Calculated properties

- Ti$_{2}$TaGe in P4/mmm: DFT (PBEsol) ω$_{log}$ 17.5 meV, London magnetic penetration depth of the defect-free crystal 60 nm, ξ$_{0}$ (clean limit) 372 nm, superconducting gap variation over the Fermi surface 106 %, λ × mean-squared phonon energy 227 meV², superconducting thermodynamic critical field B$_{c}$ at T = 0 K 11 mT
- AgHg(CO$_{3}$)F in P1: r2SCAN meta-GGA total magnetic moment per atom 0.0 μ_B/atom
- 2H β-GaSe: vdW-DF3-opt2 density 4.96 g/cm³, energy above the convex hull of competing phases -66 meV per atom; vs measured: density 5.03 g/cm³ (hexagonal)
- SbAsO3 in Cc: derived from perturbation theory for the dielectric response (r2SCAN) Δn (in-plane) 0.142
- cubic SrSnO$_{3}$: r2SCAN meta-GGA m$_{e}$* 0.23 mₑ
- ZrCuAl in Imma: r2SCAN meta-GGA largest site-resolved magnetic moment 0.60 Bohr magnetons, magnetisation μ$_{0M}$ 0.25 T, Fermi-level spin polarization magnitude 3 %, energetic preference for ferromagnetism over the lowest-lying alternative ordering 28 meV per magnetic atom
- KBr$_{3}$ in Pnma: r2SCAN meta-GGA ε$_{∞}$ (r2SCAN) 3.81
- Ba$_{2}$TiSnO$_{6}$ in Fm$\bar{3}$m: r2SCAN+rVV10 mean atomic volume 13 A^3/atom
- YZr3S6 in C2/m: r2SCAN meta-GGA density 4.28 g/cm³, atomization energy per atom 5.84 eV/atom, density of states at the Fermi energy 0.511 per eV per atom
- CsAs$_{4}$O$_{6}$Br in P6/mmm: HSE06 hybrid DFT calculated direct gap E$_{g}$^dir 4.60 eV
- Ta$_{2}$O$_{4}$IBr in Amm2: r2SCAN+rVV10 static k value 50
- HgTlSb in P6$_{3}$/mmc: r2SCAN+rVV10 formation energy 0.0 eV/atom
- NiCu$_{2}$Zn in P4/mmm: DFT (PBEsol) square-wire resistivity ρ (w = 8 nm, T = 300 K) 15.0 μΩ-cm
- Ba2OsH6 in Fm-3m: r2SCAN+rVV10 density 6.09 g/cm³, energy above the convex hull of competing phases -204 meV per atom, atomization energy per atom 3.66 eV/atom
- Na$_{2}$GeS$_{3}$ in P2$_{1}$/c: r2SCAN meta-GGA mean atomic volume 23 A^3/atom
- RbPbCl$_{3}$ in Cmcm: r2SCAN+rVV10 calculated direct gap E$_{g}$^dir 3.73 eV
- Li$_{3}$(N$_{3}$)$_{2}$Cl in C2/m: r2SCAN+rVV10 density 1.97 g/cm³, atomization energy per atom 4.07 eV/atom
- La3B2N3 in P2/m: DFT (PBEsol) total magnetic moment per atom 0.0 μ_B/atom
- TlFeS$_{2}$ in C2/m: r2SCAN meta-GGA mean atomic volume 25 A^3/atom; vs measured: volume 23.69 Å³/atom (diffraction)
- Na$_{3}$SrNiGe in P$\bar{3}$m1: r2SCAN meta-GGA mean atomic volume 33 A^3/atom
- TlCoTe$_{2}$ in P$\bar{3}$m1: r2SCAN meta-GGA ρ(300 K) 51 μΩ-cm
- SrIn$_{6}$Al in Fm$\bar{3}$m, wavelength: 532, thickness: 10: DFT (PBEsol) metric chroma (C*) 1, total solar absorptance of a smooth, flat surface 13 %, visible light transmittance of a film 10 nm thick 19 %, width of the photon-energy interval showing hyperbolic behaviour 0.00 eV, reflectance difference between polarizations at 532 nm 0 points
- zinc blende MnS: HSE06 hybrid DFT calculated direct gap E$_{g}$^dir 3.34 eV
- Li$_{4}$Sr$_{3}$Si$_{2}$N$_{6}$ in C2/m: r2SCAN meta-GGA total magnetic moment per atom 0.0 μ_B/atom